When Au2ZnSiS4 (Pmn21) is calculated with PET-OMat-S+D3(BJ) (machine-learned potential), the E_form is -0.41 eV atom⁻¹.

When orthorhombic B₄Ir₂Ta (Immm) is calculated with PET-OMat-S (machine-learned potential), the shear modulus (VRH average) is 125.1 GPa, the VRH Young's modulus is 330.7 GPa, the polycrystalline Poisson's ratio ν (Hill average) is 0.322, the polycrystalline P-wave velocity is 5.703 km/s, the transverse wave speed c_T in a polycrystalline solid is 2.920 km/s and the Debye temperature (elastic) is 454.4 K.

When trigonal Mn₂O₆Pb (P3̄1m) is calculated with DFT (LDA) (remark: not the ground state), the density of states N(E) averaged over approximately E_F ± 0.2 eV is 0.380 states/eV per atom, the spin polarisation of the electronic states near the Fermi level is 69.47 % and the highest spin magnetic moment among all atomic sites is 2.266 Bohr magnetons.

We ran mBJ on rhombohedral PbSSeSn (R3m) (remark: doubtful) and found that its hole effective mass (harmonic mean over directions) is 0.113 m_e.

When WSeTe (C2/m) (-1% biaxial strain in the (100) plane) is calculated with HSE06+D3(BJ), the mean atomic volume is 21.5 Å³ per atom.

We ran DFT-HSE06 on Ba2PtAu (Amm2) (at 1.5 GPa) (remark: without LO-TO splitting) and found that its ω_max(Γ) is 109 cm⁻¹.

We ran SevenNet-l3i5+D3(BJ) (machine-learned potential) on NaLiCdTiO4 (I-4) and found that its E_form is -2.17 eV atom⁻¹.

We ran RPA@r2SCAN on orthorhombic CoCuNiTa (Pmmm) and found that its E_form is 0.00 eV atom⁻¹.

When Hf3Zr5S4 (Cm) is calculated with optPBE-vdW, the mean atomic volume is 20.2 Å³ per atom.

When TaW2Ga (P4/mmm) is calculated with DFT-HSE06, the K_0 is 242 GPa.

When tetragonal LuZr₄ (I4/m) is calculated with rev-vdW-DF2, the density of states N(E) averaged over approximately E_F ± 0.2 eV is 1.542 states/eV per atom.

We ran DFT-PBEsol on tetragonal N₃Sb₂Ta (P4/mmm) (remark: without LO-TO splitting) and found that its ω_max(Γ) is 410 cm⁻¹.

We ran DFT-HSE06 on InGa2BSb4 (Pm) (+3% biaxial strain in the (001) plane) (remark: doubtful: the average over energy may be far from the value at the Fermi level itself, and can even change the other way) and found that its density of states N(E) averaged over approximately E_F ± 0.2 eV is 0.026 states/eV per atom.

When rhombohedral Cd₄S₄SnTe (R3m) is calculated with TASK, the density of states N(E) averaged over approximately E_F ± 0.2 eV is 0.082 states/eV per atom.

When LiHfPtTl (F-43m) is calculated with DFT-PBEsol, the lowest zone-centre optic mode frequency (negative when imaginary) is 123.5 cm⁻¹, the ⟨ε_∞⟩ is 18.45, the lattice thermal conductivity (κ_xx + κ_yy + κ_zz)/3 at 300 K is 4.981 W/m-K, the isotopically pure lattice thermal conductivity κ_pure at 300 K, averaged over x, y and z is 5.010 W/m-K, the direction-averaged n(0) is 4.295 and the birefringence (n_e − n_o) is 0.000.

When tetragonal GaRu₂W (P4/mmm) is calculated with DFT-HSE06, the E_form is -0.30 eV atom⁻¹.

We ran r2SCAN+rVV10 on orthorhombic mercuric iodide (HgI₂) (Cmc2₁) (at 0.5 GPa) and found that its calculated band gap is 2.30 eV. Experimentally, HgI2 (β, Cmc21) at ambient pressure has a band gap of 2.39 eV.

We ran HSE06+D3 on orthorhombic AgCNO (Cmcm) (+0.8% biaxial strain in the (010) plane) (remark: doubtful: it relaxed to a cell whose proportions differ from the given one's by over 8%) and found that its mean atomic volume is 16.1 Å³ per atom.

When orthorhombic Mo₅Nb (Cmmm) is calculated with DFT-PBEsol, the mean atomic volume is 15.6 Å³ per atom.

When MgCdZn4Te6 (P3m1) is calculated with DD-r2SCANH, the calculated direct band gap is 2.268 eV.

When galena (PbS) (Fm-3m) (+4.5% shear strain between [110] and [001]) is calculated with DFT (LDA) (remark: without LO-TO splitting), the ω_max(Γ) is 88 cm⁻¹. Experiment gives unstrained PbS (Fm-3m) a highest zone-centre phonon of 65 cm⁻¹ (at 300 K).

We ran GAM on trigonal ordered ZnSe₀.₅Te₀.₅ (P3m1) and found that its K_0 is 40 GPa.

We ran DFT-PBEsol on orthorhombic Ba₆Ca₃MgSr₂ (Imm2) (+1.5% uniaxial strain along [100], other dimensions held) (remark: without LO-TO splitting) and found that its ω_max(Γ) is 130 cm⁻¹.

We ran MN15-L on Mg2Co3Ga (R-3m) and found that its density of states N(E) averaged over approximately E_F ± 0.2 eV is 0.418 states/eV per atom, its spin polarisation of the electronic states near the Fermi level is -38.14 % and its highest spin magnetic moment among all atomic sites is 1.834 Bohr magnetons.